[PBEsol] AuRhO2 in P63/mmc, (10-10) surface, 10.6 Å film: work function Φ = 4.96 eV
[PBEsol] Nb3B2 in P4/mbm, (101) surface, 7.2 Å film: work function Φ = 3.79 eV [measured: Nb3B2 (P4/mbm): work function = 3.37 eV (298 K)]
[PBEsol] TaIrSi in Pnma, (001) surface, 3.6 Å film: work function Φ = 4.29 eV
[TASK] intermetallic MgYRh(10-10) surface in #189, 18.8 Å slab: work function Φ = 2.45 eV
[r2SCAN] Cu7In6 in R-3m, (10-11) surface, 13.3 Å film: work function Φ = 4.21 eV
[v2-sregTM] intermetallic La4Ir2Rh(0 0 1) surface in #12, 12.6 Å slab: work function Φ = 2.85 eV
[mBEEF] intermetallic Nb4W3, slab cut parallel to the (0001) plane, ~13 Å thick ({111} of the parent cubic lattice), outermost W replaced by V (remark: doubtful: the result may owe much to the strain of another method's geometry): work function Φ = 4.06 eV
[r2SCAN] intermetallic MoPd2(1 0 0) surface in #63, 4.1 Å slab: work function Φ = 5.19 eV
[r2SCAN] intermetallic HfZrNb2Sn2(1 0 0) surface in #107, 8.0 Å slab: work function Φ = 4.25 eV
[BLYP] intermetallic Ca3La4, slab cut parallel to the (101) plane, ~11 Å thick ({771} of the parent cubic lattice), outermost Ca replaced by Li: work function Φ = 1.69 eV
[r2SCAN+SOC] intermetallic Ti3FeIr2(1 1 0) surface in #123, 4.1 Å slab: work function Φ = 4.22 eV
[WC] ScAlGe, (100) film, about 8 Å thick (on the ordered crystal's own axes), with Ga for the outermost Al: work function Φ = 3.21 eV
[r2SCAN+rVV10] CrMoCN in P3m1, (11-20) surface, 5.6 Å film: work function Φ = 4.20 eV
[N12] intermetallic MgAu2AgAl2(11-20) surface in #164, 9.0 Å slab: work function Φ = 4.31 eV
[HSE06] hafnium gold sulfide (Hf4AuS8) in #216, (0 0 1) facet, 15.6 Å slab: work function Φ = 4.34 eV
[SCAN+rVV10] intermetallic LaNi2Zn5, slab cut parallel to the (010) plane, ~7 Å thick, indexed on the ordered crystal's axes: work function Φ = 4.07 eV
[r2SCAN] intermetallic Ba3Ag2Sn2, slab cut parallel to the (001) plane, roughly 8 angstroms thick, using the ordered phase's crystallographic axes, outermost tin atoms replaced by indium: work function Φ = 2.57 eV
[PBEsol] intermetallic MoPt4(1 1 0) surface in #139, 3.9 Å slab: work function Φ = 5.44 eV
[r2SCAN] intermetallic CaAuInGa(1 1 0) surface in #36, 4.2 Å slab: work function Φ = 3.02 eV
[HSE06] intermetallic Hf2NbAg(1 1 0) surface in #123, 9.5 Å slab: work function Φ = 4.18 eV
[AM05] intermetallic Au2Cu13(0 0 1) surface in #2, 11.0 Å slab: work function Φ = 4.47 eV
[HSE12s] magnesium hafnium nitride (MgHf4N5) in #87, (1 1 0) facet, 10.0 Å slab: work function Φ = 2.72 eV
[EV93] scandium oxide (Sc4O) in #64, (1 1 0) facet, 11.2 Å slab: work function Φ = 2.60 eV
[AM05] Fe4CoAl, (110) film, about 8 Å thick, with Sn for the outermost Al: work function Φ = 4.40 eV
[r2SCAN+SOC] MoPt in P4/mmm, (101) surface, 9.0 Å film: work function Φ = 5.05 eV
[PBEsol] ZrMoSi in Pnma, (100) surface, 13.9 Å film: work function Φ = 3.20 eV
[HSE03] monoclinic VTe2, freestanding sheet, 2L (remark: doubtful): work function Φ = 5.06 eV [measured: VTe2 (P-3m1): work function = 4.7 eV (film, 1 layer, (001) face, 300 K, synchrotron photoemission)]
[WC] intermetallic Pt5Al(10-10) surface in #189, 8.3 Å slab: work function Φ = 5.36 eV
[r2SCAN] BaMgAu in P-62m, (10-10) surface, 7.0 Å film: work function Φ = 2.26 eV
[r2SCAN] Zr2TiIr2In3 in Amm2, (010) surface, 19.3 Å film: work function Φ = 3.85 eV
[HSEsol+SOC] intermetallic HfZrMoIr(1 1 0) surface in #216, 4.6 Å slab: work function Φ = 4.22 eV
[LDA] intermetallic Sn2HgBi2(1 0 0) surface in #2, 8.8 Å slab: work function Φ = 4.15 eV